Simulation summary

CuSbSe2 (No. 160) was studied in PBE, where its mass per unit volume equals 5.370 g/cm³, its average nearest-neighbor distance equals 2.524 Å and its Sb-site bond length averaged over the 4 nearest neighbours equals 2.850 Å.
Within PBE, NbWO4 (No. 113) is found to have a mass per unit volume of 8.085 g/cm³, an average nearest-neighbor distance of 2.009 Å, a unit-cell parameter a of 4.957 Å, a unit-cell edge length c of 5.696 Å and a W-site bond length averaged over the 6 nearest neighbours of 2.011 Å.
Within PBE, Ga4PAs2Sb (No. 25) is found to have a mass per unit volume of 4.941 g/cm³, an average nearest-neighbor distance of 2.465 Å, a unit-cell parameter a of 4.102 Å, a lattice parameter b of 8.232 Å, a unit-cell edge length c of 5.786 Å and a Ga-site bond length averaged over the 4 nearest neighbours of 2.516 Å.
Co6TiSi6 (No. 191) was studied in PBEsol, where its mass per unit volume equals 6.391 g/cm³, its average nearest-neighbor distance equals 2.340 Å, its unit-cell parameter a equals 4.805 Å, its unit-cell edge length c equals 7.407 Å and its d_avg (Si site to first-shell neighbours) equals 2.381 Å.
Within rev-vdW-DF2, Sc2Ge2Te5 (No. 156) is found to have a mass per unit volume of 5.604 g/cm³ and an average nearest-neighbor distance of 2.875 Å.
Al6Au5Pd (No. 12) was studied in PBEsol, where its mass per unit volume equals 10.67 g/cm³, its average nearest-neighbor distance equals 2.608 Å, its unit-cell parameter a equals 10.24 Å, its lattice parameter b equals 5.761 Å, its unit-cell edge length c equals 7.130 Å and its ∠(a, c) of the conventional cell equals 112.0 deg.
Cd5Mg3S7Se (R3m) was studied in PBE, where its mass per unit volume equals 3.835 g/cm³, its average nearest-neighbor distance equals 2.520 Å, its unit-cell parameter a equals 4.159 Å, its unit-cell edge length c equals 81.38 Å and its Mg-site bond length averaged over the 4 nearest neighbours equals 2.511 Å.
Cu2MgO3 (No. 36) was studied in PBEsol, where its mass per unit volume equals 4.872 g/cm³, its average nearest-neighbor distance equals 1.931 Å, its unit-cell parameter a equals 3.256 Å, its lattice parameter b equals 15.93 Å, its unit-cell edge length c equals 5.240 Å and its Cu-site bond length averaged over the 4 nearest neighbours equals 1.939 Å.
Within PBEsol, Li2CuCl3 (P-3m1) is found to have a mass per unit volume of 3.159 g/cm³, an average nearest-neighbor distance of 2.517 Å, a unit-cell parameter a of 3.592 Å, a unit-cell edge length c of 8.646 Å and a Cl-site bond length averaged over the 6 nearest neighbours of 2.525 Å.
Within PBE, rock-salt HfN (Fm-3m) (+1.5% biaxial strain in the (001) plane) is found to have a mass per unit volume of 13.27 g/cm³, an average nearest-neighbor distance of 2.261 Å, a min. N–1NN distance of 2.261 Å, a longest N–neighbour distance in the first coordination sphere of 2.308 Å and a strain perpendicular to the (001) plane of -0.546 %. When unstrained HfN (Fm-3m) is measured, the density is 13.8 g/cm³.
Within PBEsol, Ba2BiTaO6 (Amm2) (started as Cm) is found to have a mass per unit volume of 7.571 g/cm³, an average nearest-neighbor distance of 2.149 Å, a unit-cell parameter a of 8.309 Å, a lattice parameter b of 6.278 Å, a unit-cell edge length c of 6.395 Å and a shortest distance between bismuth and a neighbouring atom of 2.236 Å.
Within PBE, Rb2KCrF6 (Fm-3m) is found to have a mass per unit volume of 3.462 g/cm³, an average nearest-neighbor distance of 2.247 Å, a unit-cell parameter a of 8.969 Å and a K-site bond length averaged over the 6 nearest neighbours of 2.548 Å. As measured, it has a = 8.817 Å (diffraction).